When La2 Mn2 O7 in Fd-3m, #227 is calculated with LDA+U, the largest spin moment on one atom is 3.082 μB.
We ran HSEsol on CsCl-type CoSi in Pm-3m and found that its largest spin moment on one atom is 1.010 μB.
When Gd3 Ge1 Si1 in Cmmm, #65 is calculated with PBE+U, the largest spin moment on one atom is 7.170 μB.
When Cr1 La1 O6 Se1 in P-31c, #163 is calculated with DFT (r2SCAN), the largest spin moment on one atom is 2.800 μB.
When F3 K1 Mn1 in P4/mmm, #123 is calculated with DFT-PBEsol, the largest spin moment on one atom is 4.528 μB. As measured, F3 K1 Mn1 (Pnma) has an ordered moment of 4.8 μB (for Mn, give or take 0.2, at 10 K, by neutron diffraction, on a powder).
We ran DFT-PBE on Co7 Ge6 V4 in Im-3m, #229 and found that its largest spin moment on one atom is 0.900 μB.
When Cd1 Fe1 Mn1 O4 in Pnma, #62 is calculated with PBE+U, the largest spin moment on one atom is 4.280 μB.
When Cl9 K3 Mo2 in P6₃/mmc, #194 (biaxially strained by +3.6% in the (0001) plane, cell otherwise fixed) is calculated with DFT-PBE, the largest spin moment on one atom is 1.615 μB, the energy relative to the unstrained cell is 4.275 meV/atom and the mean in-plane stress, positive in tension is 0.762 GPa.
We ran DFT-PBEsol on CsGaRe2O6 in P4/mmm (-2% biaxial strain in the (001) plane) (remark: doubtful) and found that its largest spin moment on one atom is 0.217 μB and its energy relative to the unstrained cell is 13.89 meV/atom.
When Lu5Ni2Bi in I4/mcm is calculated with DFT-PBE, the largest spin moment on one atom is 0.000 μB.
When Co2 Li1 Na1 O3 in P2₁2₁2₁, #19 is calculated with DFT (r2SCAN), the largest spin moment on one atom is 2.500 μB.
We ran DFT-PBE on Ba3 O5 V1 in I4/mcm, #140 and found that its largest spin moment on one atom is 0.653 μB.
When Cu1 O3 Zn2 in P3m1, #156 (P3m1-type order, 33% pairs of dissimilar atoms) is calculated with DFT-PBE, the largest spin moment on one atom is 0.152 μB.
When Li1 Mn1 O4 P1 in P-42c, #112 is calculated with r2SCAN0, the largest spin moment on one atom is 4.582 μB. Experiment gives Li1 Mn1 O4 P1 (olivine, Pnma) an ordered moment of 4.29 μB (for Mn).
When Be3 Co1 O4 in Amm2, #38 is calculated with DFT-PBE (remark: not the ground state), the largest spin moment on one atom is 2.490 μB.
When Cu2 N1 Ni2 in P4/mmm, #123 (+1.6% [110] uniaxial strain, lateral dimensions fixed) is calculated with DFT-PBEsol, the largest spin moment on one atom is 0.240 μB, the energy relative to the unstrained cell is 2.217 meV/atom and the uniaxial stress, positive in tension is 4.109 GPa.
We ran DFT (r2SCAN) on olivine NaMnPO4 in Pnma and found that its largest spin moment on one atom is 4.580 μB.
We ran PBE+U on RbCoRe2O8 in P-3m1 and found that its largest spin moment on one atom is 2.130 μB.
When C2 Co3 Cr6 V3 in Imm2, #44 is calculated with DFT-PBE, the largest spin moment on one atom is 0.010 μB.
We ran DFT-PBE on Ni2 Pt3 Ti3 in Ibam, #72 and found that its largest spin moment on one atom is 0.000 μB.
We ran PBE+U on Ba5 Eu2 Pd13 in P-3m1, #164 and found that its largest spin moment on one atom is 6.740 μB.
When Hf3Ti6Cr4Ni in P63/mmc is calculated with DFT-PBE, the largest spin moment on one atom is 0.000 μB.
When Ca1 Mn1 S2 in R3m, #160 is calculated with DFT-PBEsol (remark: not the ground state), the largest spin moment on one atom is 4.271 μB.
We ran DFT (r2SCAN) on Cs1 F6 Ni1 Rb2 in R-3, #148 and found that its largest spin moment on one atom is 1.010 μB.
When NaRuO2 in R-3m (-4.5% uniaxial strain along [0001], other dimensions held) is calculated with DFT (r2SCAN), the largest spin moment on one atom is 0.860 μB.
We ran DFT (LDA) on Br2 Mn1 O2 Ti1 in Pmm2, #25 (+1% uniaxial strain parallel to [100]) and found that its largest spin moment on one atom is 4.567 μB, its energy relative to the unstrained cell is 0.740 meV/atom and its uniaxial stress, positive in tension is 1.342 GPa.
We ran PBE+U on Cu5 Eu1 Ni4 Sn4 in I4/mcm, #140 and found that its largest spin moment on one atom is 6.730 μB.
We ran PBE+U on Ag3 Mn2 Na11 O9 in P3, #143 and found that its largest spin moment on one atom is 4.510 μB.
We ran DFT-PBE on Cr4 Re24 Ti1 in I-43m, #217 and found that its largest spin moment on one atom is 2.250 μB.
We ran DFT-PBE on B6 Ni20 V3 in Fm-3m, #225 and found that its largest spin moment on one atom is 0.000 μB.
When Hg1 Mn1 S2 in Cm, #8 (biaxially strained by -2.4% in the (001) plane, cell otherwise fixed) is calculated with DFT-PBE, the largest spin moment on one atom is 4.083 μB, the energy relative to the unstrained cell is 10.40 meV/atom and the mean in-plane stress, positive in tension is -2.870 GPa.
We ran DFT (r2SCAN) on CoZnVO4 in P4122 and found that its largest spin moment on one atom is 2.680 μB.